Within r2SCAN meta-GGA, BeB2O4 [I-42d] is found to have a calculated density of 3.42 g/cm^3, a signed distance to the hull of all other phases (positive above) of 124 meV atom⁻¹ and a cohesive energy per atom of 6.52 eV/atom. Within r2SCAN meta-GGA, La3MoAs5 [P63/m] is found to have a formation enthalpy of -1.22 eV/atom. The (10-10) surface of CaBe5P4 [P63mc] was studied in r2SCAN meta-GGA, where its surface energy γ equals 0.65 J m-2. Within r2SCAN meta-GGA, the (20-23) face of BeMn3Nb2 [P6_3/mmc] is found to have a surface energy γ of 2.48 J m-2. Within r2SCAN meta-GGA, AlPO4 [P2_1] is found to have a cell volume per atom of 13.7 Å^3/atom. In experiments on AlPO4 (P3221), the volume is 12.88 Å³/atom (298 K, diffraction). AuCo4Cu5Ca2Ge4O24 [Fddd] was studied in r2SCAN meta-GGA, where its cell volume per atom equals 9.3 Å^3/atom. Within r2SCAN meta-GGA, MoNbO2 [Pm] is found to have a formation enthalpy of -1.95 eV/atom. Al3FeCu4O8 [P2/m] was studied in r2SCAN+U, where its net magnetization equals 0.00 Bohr magnetons per atom. TaCoZn3N4 [Cmm2] was studied in r2SCAN meta-GGA, where its calculated density equals 7.25 g/cm^3, its signed distance to the hull of all other phases (positive above) equals 251 meV atom⁻¹ and its cohesive energy per atom equals 4.25 eV/atom. Within DFT (PBEsol), GaMn4V3 [Im-3m] is found to have a net magnetization of 0.24 Bohr magnetons per atom. Pd5V [Cmmm] was studied in DFT (PBEsol), where its B_0 equals 210 GPa. Within AFQMC on the volume (with the RPA's size correction), Th3P2N2 [R-3m] is found to have a volume from auxiliary-field quantum Monte Carlo of 21.36 Å^3/atom, an auxiliary-field quantum Monte Carlo correction to the volume of -1.3 % and an auxiliary-field QMC bulk modulus B of 124 GPa. Within r2SCAN meta-GGA, NiCa2LiN2 [P4_2/mnm] is found to have a calculated density of 3.18 g/cm^3, a signed distance to the hull of all other phases (positive above) of 18 meV atom⁻¹ and a cohesive energy per atom of 4.09 eV/atom. Within r2SCAN meta-GGA, Cu2PtTi [Pnma] is found to have a net magnetization of 0.00 Bohr magnetons per atom. V2Ca3O7 [Cmc2_1] was studied in r2SCAN+U, where its formation enthalpy equals -2.99 eV/atom. KFeBr3 [Pnma] was studied in r2SCAN+U+rVV10, where its formation enthalpy equals -1.32 eV/atom. Be3Ni [Pm-3m] was studied in r2SCAN meta-GGA, where its B_0 equals 159 GPa. Within r2SCAN+U, W2FeMn4LiO12 [P1] is found to have a formation enthalpy of -2.12 eV/atom. Ti4RuGe [P3m1] was studied in r2SCAN meta-GGA, where its calculated density equals 6.55 g/cm^3, its signed distance to the hull of all other phases (positive above) equals 194 meV atom⁻¹, its cohesive energy per atom equals 5.25 eV/atom and its DOS(E_F) equals 0.76 per eV per atom. Ru2ZrO7 [P2/c] was studied in r2SCAN+rVV10, where its calculated density equals 6.31 g/cm^3, its signed distance to the hull of all other phases (positive above) equals 25 meV atom⁻¹ and its cohesive energy per atom equals 5.80 eV/atom. Within DFT (PBEsol), TiMo6Mn [R-3m] is found to have a shear modulus of 109 GPa and a Young modulus of 287 GPa. CuCl2 [P2_1/c] was studied in r2SCAN+U, where its cell volume per atom equals 20.1 Å^3/atom. Measurements on CuCl2 (C2/m) find a volume of 21.92 Å³/atom (diffraction). Al2MgTeSe3 [Pnma] was studied in r2SCAN+rVV10, where its shear modulus equals 27 GPa and its Young modulus equals 71 GPa. Ag2BiIO6 [R-3] was studied in r2SCAN+rVV10, where its net magnetization equals 0.00 Bohr magnetons per atom.